Calculated properties

When ordered W0.75Mo0.25Se1.25Te0.75 [No. 6] is calculated with LDA (remark: doubtful: it includes the strain energy of another functional's geometry), the formation energy is -0.41 eV/atom. We ran PBE on rock-salt BaSe [Fm-3m] (at 1.5 GPa) and found that its volume is 35.7 Å³/atom. As measured, BaSe (Fm-3m) at ambient pressure has a volume of 35.94 Å³/atom (diffraction). We ran PBEsol on rock-salt ZnTe [Fm-3m] and found that its bulk modulus is 65 GPa. Experiment gives ZnTe (cubic ZnS type, F-43m) a bulk modulus of 51 GPa (mean cation polyhedral modulus, equals crystal's by symmetry). We ran GFN1-xTB (tight binding) on S4 Se4 Ta1 W3 [No. 156] (under biaxial strain of -0.8% in the (0001) plane) and found that its volume is 17.5 Å³/atom.